trigonal HgS5SeZn5 in P3m1, point defect Te_{S} (site 5 of 5), 1 out of 20
functional: LDA
calculated largest eigenvalue gap in the neighborhood of the Fermi level: 0.790 eV
calculated energy gap between occupied and unoccupied states: 0.790 eV

monoclinic F6LuRb3 (010) surface in C2/m, 9.9 Å thick film
functional: HISS
EA: 1.6 eV

TlAlPo2 in I4/mcm, (101) surface, 8.1 Å film
functional: mTASK
calculated band gap: 2.2 eV

tetragonal Bi2Ge2MnPt7 in I4/mmm, neutral point defect Mn_{Ge}, 24-atom simulation cell
functional: r2SCAN
mean outward relaxation of the nearest neighbours around the defect: 0.065 angstrom
maximum host-atom displacement Δr_max: 0.289 angstrom

ZnCd5O6 in P31m
functional: B1WC
mixing energy relative to ZnO and CdO in the P63mc structure: 6.977 meV per atom

rhombohedral ordered Ga0.2Al0.8P0.4As0.6 (11-20) surface in R3m, 7.9 Å thick film
functional: HSE06
valence band maximum below the vacuum level: 5.9 eV

tetragonal MgO4V2 in I4_1/amd, point defect Nb_{V}, 1 out of 8
functional: HSE06
remark: doubtful: the run may have ended in a false, metastable or unconverged electronic or spin state
DOS near EF (about ±0.4 eV): 0.067 states/eV per atom
spin polarization ratio near the Fermi energy: 91.00 %

tetragonal AuMg3Pt2 in P4/mmm
functional: HSE06
DOS near EF (about ±0.4 eV): 0.210 states/eV per atom

monoclinic AlAs2Ga6P5 in Cm, neutral point defect V_{As} (site 1 of 2), 42 atoms per supercell, pure elements as reference
functional: PBEsol+D3(BJ)
remark: doubtful: it includes the strain energy of another functional's geometry
formation energy: 3.5 eV

cubic IrNiY2 (110) surface in Fm-3m, 7.1 Å thick film
functional: BLYP
DOS near EF (about ±0.2 eV): 0.659 states/eV per atom

Ag2HgSnS3Te in Cm, (010) surface, 8.2 Å film
functional: HSE06
EA: 4.4 eV

cubic CoNbPb in F-43m
functional: r2SCAN
polycrystalline longitudinal sound velocity: 4.748 km s⁻¹
isotropic aggregate VS: 2.486 km s⁻¹
Debye temperature from elastic wave velocities: 315.0 K

tetragonal ordered Hf0.5Ti0.25Zr0.25O2 in I-4
functional: PBEsol
ΔEf: -3.5 eV per atom

tetragonal Cu2MgY2 in P4/mbm, neutral point defect V_{Mg}, 30-atom simulation cell
functional: r²SCAN+D3(BJ)-ATM
DOS near EF (about ±0.4 eV): 0.803 states/eV per atom

monoclinic O7Sc2Zr2 (010) surface in C2/m, 8.9 Å thick film
functional: rSCAN
EA: 2.8 eV

CsRbCd2Sb2 in P4mm
functional: TM
DOS near EF (about ±0.4 eV): 0.117 states/eV per atom

hexagonal tungsten silicide in P6_222, point defect Sn_{Si}, 1 out of 18
functional: HSE12s
calculated largest eigenvalue gap in the neighborhood of the Fermi level: 0.259 eV
calculated energy gap between occupied and unoccupied states: 0.259 eV
measured: WSi2 (hexagonal, P6222): band gap = 0.4 eV (film, thermal gap from intrinsic region above 800 K, metastable phase, sheet resistivity vs temperature)

Ba3Mg6Pt3AgAu2 in Fmm2
functional: HSE06
calculated band gap: 0.0 eV

hexagonal tantalum(IV) carbide in P6_3/mmc, neutral point defect O_{i}, in the tantalum-rich limit, using a cell of 36 atoms
functional: PBEsol
formation energy: -0.2 eV

monoclinic Ag15Pt19Zn2 in Cm, dopants far apart
functional: r²SCAN+SOC
DOS near EF (about ±0.4 eV): 0.649 states/eV per atom

tetragonal ordered Hf1.5Zr0.5Pd (110) surface in P4mm, 6.9 Å thick film
functional: PBEsol
DOS near EF (about ±0.2 eV): 1.244 states/eV per atom

SrIn8 in I4/mmm, (100) surface, 4.9 Å film
functional: r²SCAN+D4
electron work function: 4.2 eV

MgZn3Si2O8 in Imm2, neutral O vacancy (next to 1 Mg, 1 Si and 2 Zn), 28-atom cell, from the pure elements
functional: HSE06
remark: doubtful: it includes the strain energy of another functional's geometry
formation energy: 5.5 eV

tetragonal strontium cobalt tungstate (100) surface in I4/m, 8.3 Å thick film
functional: HSE06
remark: not the ground state
calculated band gap: 1.9 eV

trigonal Ir5Ru9 in P3m1, point defect Co_{Ru} (site 4 of 9), with 11.1% cobalt
functional: PBEsol
remark: doubtful
total spin moment per cell: 1.429 μ_B

hexagonal RhRu3 in P6_3/mmc, point defect Cu_{Ru}, 1 out of 18
functional: vdW-DF2
DOS near EF (about ±0.4 eV): 0.982 states/eV per atom

monoclinic La2MoO6 in P2_1/c, neutral point defect La_{i}, 36-atom simulation cell
functional: TM
calculated largest eigenvalue gap in the neighborhood of the Fermi level: 1.998 eV
calculated energy gap between occupied and unoccupied states: 0.501 eV
measured: undoped La2MoO6 (I-42m): band gap = 3.65 eV (powder, absorption edge from reflection spectrum)

trigonal CaMg5P4 in P-3m1
functional: HSE06
ΔEf: -0.9 eV per atom

tetragonal tungstia in P4/ncc, point defect Rh_{W}, with 25% rhodium
functional: SCAN
total spin moment per cell: 2.92 μ_B
maximum local spin moment: 1.081 μ_B

hexagonal ClCoHO (11-20) surface in P6_3mc, 6.6 Å thick film
functional: PBEsol
EA: 5.3 eV

triclinic ordered Ba0.5Sr0.5Al2O4 in P1
functional: GAM
me*: 0.43 m_0

rhombohedral BaCa2Mg2Sn2 in R-3m, point defect Ag_{Mg}, 1 out of 8
functional: PET-OMAD-S (machine-learned potential)
substitution energy E_sub: -0.3 eV